Crystal; Space group; System; expt.; Functional; Result
zircon-type EuAsO₄; -; -; -; the Hubbard-I limit (on PBEsol, with multiplets scaled to measurement); "charge-transfer energy from the filled bands to the 4f shell 3.58 eV; valence of the lanthanide in the Hubbard-I limit 3"
hexagonal B2 Ta1 W1; No. 194; -; -; r2SCAN; "density 13.07 g/cm³; energy above competing phases 670 meV/atom; cohesive energy 7.05 eV/atom; states at Fermi level 0.43 per eV per atom"
tetragonal Cs1 F3 O1 V1; No. 99; kelvin: 600; -; PBEsol+DMFT on the frontier bands at 600 K, paramagnetic; "paramagnet's gap by DMFT on the frontier bands 6.1 eV; paramagnet's lasting local moment along one axis by DMFT on the frontier bands 1 μB; instantaneous local moment along one axis by DMFT on the frontier bands 1 μB"
triclinic Ba1 Ga2 Si1 Te6; No. 1; -; -; HSEsol; "calculated least direct gap 2.10 eV; density 5.43 g/cm³"
orthorhombic Ru1 Sm3; No. 62; -; -; PBE; bulk modulus 53 GPa
tetragonal Co1 Fe2 Se4; No. 121; -; -; r2SCAN+rVV10; "largest atomic moment 3.48 μB; magnetisation 0.22 T"
tetragonal Br5 Cu4 K1; No. 82; -; -; HSE06; volume 27 Å³ per atom
monoclinic K1 O8 Os1 P2; No. 12; -; -; r2SCAN; energy of formation -2.0 eV per atom
orthorhombic O3 Rb2 Zr1; No. 63; -; -; r2SCAN+rVV10; energy of formation -2.7 eV per atom
rhombohedral Ba2 O6 W1 Zn1; No. 166; -; -; r2SCAN; net moment 0.0 μB per atom
PdBi; Cmc21; -; volume 20.90 Å³/atom (diffraction); r2SCAN; volume 21 Å³ per atom
cubic ordered Zr₀.₇₅Ti₀.₂₅Co; No. 229; -; -; r2SCAN; "density 7.34 g/cm³; cohesive energy 5.39 eV/atom; states at Fermi level 0.536 per eV per atom"
hexagonal Cl2 Pb1; No. 174; -; Cl2 Pb1 (Cl2 Pb1 type): formation enthalpy -85.9 kcal/mol (298 K); r2SCAN+rVV10; energy of formation -1.4 eV per atom
hexagonal P1 Rh1 Y1; No. 189; -; -; r2SCAN; net moment 0.0 μB per atom
monoclinic Co1 Cr1 H1 O6 Te1; No. 7; -; -; r2SCAN+U; volume 10 Å³ per atom
YIn2; P63/mmc; -; -; r2SCAN; bulk modulus 62 GPa
orthorhombic Ba1 S1 Te1; No. 63; -; -; PBE; net moment 0.0 μB per atom
tetragonal K₂TeBr₆; -; -; -; HSE06; calculated least direct gap 2.97 eV
rhombohedral Fe3 Mn3 O8; No. 166; double counting: fixed, kelvin: 600; -; PBEsol+DMFT at 600 K with a fixed double counting; magnetic ions' share of the states at the poorer edge of the gap by DMFT, taken as 0 if there is no gap or a wide band sets it 0.0 %
orthorhombic C3 Mg1 Ta2; No. 71; -; -; r2SCAN; "density 10.43 g/cm³; cohesive energy 7.10 eV/atom; states at Fermi level 0.134 per eV per atom"
monoclinic Cl1 Co1 I1; No. 9; -; -; r2SCAN+rVV10; energy of formation -0.6 eV per atom
triclinic Cl4 S1 Se3 Ti3; No. 1; -; -; HSEsol; net moment 0.0 μB per atom
OsAl; Pm-3m; -; -; r2SCAN; volume 13 Å³ per atom
cubic Cl6 Cs2 Th1; No. 225; -; Cl6 Cs2 Th1 (P-3m1): volume 33.68 Å³/atom (diffraction); r2SCAN+rVV10; volume 33 Å³ per atom
orthorhombic B1 Mg2 O6 Ta1; No. 63; -; -; DD-r2SCANH with spin-orbit coupling; calculated band gap 6.2 eV
tetragonal As2 K1 Nb1; No. 122; -; -; PBE; "density 3.33 g/cm³; cohesive energy 3.66 eV/atom"
KBO2; Cmc21; -; -; r2SCAN; calculated band gap 4.8 eV
LiAl(PO4)F; P-1; -; -; r2SCAN; energy of formation -3.0 eV per atom
monoclinic Br6 Cu2 Pb1; No. 4; -; -; r2SCAN+rVV10; "density 5.30 g/cm³; energy above competing phases 45 meV/atom; cohesive energy 2.84 eV/atom"
rhombohedral Eu1 O3 Sc1; No. 148; -; -; r2SCAN; energy of formation -3.4 eV per atom
hexagonal Pt3 W1; No. 194; -; -; PBE; "density 20.47 g/cm³; energy above competing phases 77 meV/atom; cohesive energy 6.47 eV/atom; states at Fermi level 0.59 per eV per atom"
TiWC2; R3m; -; -; r2SCAN; net moment 0.0 μB per atom